First-principles data

1. Sc3Sn3Si2 (space group P-62m): r²SCAN volume 21.1 Å³/atom
2. ZrNi8 (space group I4/mmm, #139), ferromagnetic (001) sheets with alternating magnetization: GGA-PBEsol volume 11.4 Å³/atom
3. Zr3SnSe6Te2 (space group P1, #1), at 2 gigapascals: r²SCAN+D3(BJ) volume 26.4 Å³/atom
4. Ti2BN (space group Cmcm), +1.5% uniaxial strain along [010]: GGA-PBEsol volume 10.0 Å³/atom
5. cubic potassium niobate, uniaxially strained by -0.5% along [001]: r²SCAN+D3(BJ)-ATM volume 12.7 Å³/atom; vs measured: unstrained KNbO3 (P4mm): volume = 12.98 Å³/atom (diffraction)
6. Ge2Si5C (space group P3m1), at 3 GPa: PET-MAD-S 1.6 (machine-learned potential) volume 17.6 Å³/atom
7. Co2Cu7Sn3 (space group Imm2): GGA-PBEsol volume 13.3 Å³/atom
8. Pd6AlSb (space group Cmmm, #65): PET-OMAD-S (machine-learned potential) volume 15.0 Å³/atom
9. Ta3PdAu2 (space group P4/mmm, #123): r²SCAN volume 16.9 Å³/atom
10. Pb2H3Br (space group P-3m1, #164): GGA-PBEsol volume 17.1 Å³/atom
11. Li5CuO2Te (space group P4/mmm): GGA-PBEsol volume 14.3 Å³/atom
12. Cu2SiSeS2 (space group Cc, #9): SOGGA volume 17.8 Å³/atom